Computed values

We ran r2SCAN on Ti3SnC (space group Cmcm) and found that its bulk modulus is 140 GPa.
We ran r2SCAN on orthorhombic Co$_5$Ti$_3$ (space group No. 65) and found that its bulk modulus is 172 GPa.
When orthorhombic B$_4$Mn$_3$Mo$_3$ (space group No. 38) is calculated with r2SCAN, the bulk modulus is 250 GPa.
When tetragonal Ga$_2$Se$_2$Te (space group No. 109) is calculated with r2SCAN, the bulk modulus is 26 GPa.
When PtIn2 (space group Fm-3m) is calculated with r2SCAN, the bulk modulus is 108 GPa.
We ran r2SCAN on tetragonal Hf$_5$Os$_4$Ta (space group No. 123) and found that its bulk modulus is 207 GPa.
We ran r2SCAN on paraelectric lithium niobate (space group No. 167) and found that its bulk modulus is 159 GPa. When LiNbO3 (R3c) is measured, the bulk modulus is 112 GPa.
We ran r2SCAN on rhombohedral C$_5$Ta$_2$Zr$_3$ (space group No. 166) and found that its bulk modulus is 273 GPa.
We ran r2SCAN on tetragonal barium tetrahydroaluminate (space group No. 128) and found that its bulk modulus is 35 GPa.
We ran r2SCAN on orthorhombic MgSc$_2$ (space group No. 63) and found that its bulk modulus is 51 GPa.
When π-gadolinium borate (space group No. 15) is calculated with r2SCAN, the bulk modulus is 171 GPa. As measured, GdBO3 (monoclinic pseudo-vaterite, C2/c) has a bulk modulus of 170 GPa (nanostructure, 300 K, synchrotron powder XRD in diamond anvil cell).
When In3Se (space group R-3m) is calculated with r2SCAN+rVV10, the bulk modulus is 43 GPa.
When Sr2Cu(SeO3)2Cl2 (space group P21/c) is calculated with r2SCAN, the bulk modulus is 55 GPa.
When Ca4SbAsO (space group I4mm) is calculated with r2SCAN+rVV10, the bulk modulus is 56 GPa.
When fcc iridium is calculated with r2SCAN, the bulk modulus is 380 GPa. In the lab, Ir (Fm-3m) shows a bulk modulus of 355 GPa.
We ran r2SCAN on MgZnSi2As4 (space group I-4) and found that its bulk modulus is 71 GPa.
We ran r2SCAN+rVV10 on monoclinic Ba$_3$BiO$_6$ (space group No. 14) and found that its bulk modulus is 85 GPa.
When KCaP3O9 (space group P-6c2) is calculated with r2SCAN, the bulk modulus is 47 GPa.
We ran r2SCAN on Ca5P8 (space group C2/m) and found that its bulk modulus is 56 GPa.
When orthorhombic Ge$_2$RhSr (space group No. 63) is calculated with r2SCAN, the bulk modulus is 74 GPa.
When triclinic Cu$_4$Mo$_5$O$_{17}$ (space group No. 2) is calculated with r2SCAN, the bulk modulus is 86 GPa.
We ran r2SCAN+rVV10 on rock salt tin(II) telluride and found that its bulk modulus is 47 GPa. Experimentally, SnTe (Fm-3m) has a bulk modulus of 37.8 GPa (isotropic average of measured elastic constants).
When chalcopyrite BCuS$_2$ is calculated with r2SCAN+rVV10, the bulk modulus is 127 GPa.
When orthorhombic AlCuTa (space group No. 38) is calculated with r2SCAN, the bulk modulus is 184 GPa.